Calculated properties

formula  space group  system  theory  remark  highest zone-center phonon [cm-1]  experiment
B20 GeRu  -  -3% uniaxial strain along [001]  PET-OMat-S (machine-learned potential)  without LO-TO splitting  292  -
Y2Fe4Si3Ge  Amm2  +1.2% biaxial strain in the (001) plane  DFT-PBEsol  without LO-TO splitting  425  -
ordered SrZn0.5Cd1.5SnSi  C2  -  DFT-PBEsol  without LO-TO splitting  309  -
InCdGaF6 (indium cadmium gallium fluoride)  P312  +3.6% biaxial strain in the (0001) plane, other dimensions held  DFT-PBEsol  without LO-TO splitting  466  -
VPd  Pmma  -  MACE-MPA-0 (machine-learned potential)  without LO-TO splitting  198  -
BaGe2Te3  P-3m1  -  DFT (r2SCAN)  without LO-TO splitting  156  -
AsSeCl  P3m1  +3% biaxial strain in the (0001) plane  PET-MAD-S 1.6+D3(BJ) (machine-learned potential)  without LO-TO splitting  262  -
T2-Al2C2Mg  -  -  DFT (r2SCAN)  without LO-TO splitting  664  -
intermetallic Ta3Mo4  R3m  -  DFT-PBEsol  without LO-TO splitting  237  -
SrHfV2O8 (strontium hafnium vanadium oxide)  C2/m  -1.5% uniaxial strain along [001]  DFT-PBEsol  without LO-TO splitting  963  -
ordered YInSe2.5S0.5  Cm  -1.5% uniaxial strain along [001]  rVV10  without LO-TO splitting  265  -
TiNi2P2 (titanium nickel phosphide)  I4/mmm  -  PET-OMat-S (machine-learned potential)  without LO-TO splitting  521  -
MnGaGe (manganese gallium germanide)  P4/nmm  -2.4% biaxial strain in the (100) plane  DFT-PBEsol  without LO-TO splitting  298  -
C2CuN3  Cmcm  -  DFT (LDA)  doubtful: it relaxed to a cell whose proportions differ from the given one's by over 8%; without LO-TO splitting  2378  highest zone-centre phonon 2294 cm⁻¹ (powder, Raman and infrared spectroscopy)
yuanjiangite (AuSn)  -  +2.4% biaxial strain in the (0001) plane  PET-OMat-S (machine-learned potential)  without LO-TO splitting  166  -
intermetallic Fe4Al3  I4/mmm  +1.5% uniaxial strain along [001]  MEAM (force field)  without LO-TO splitting  358  -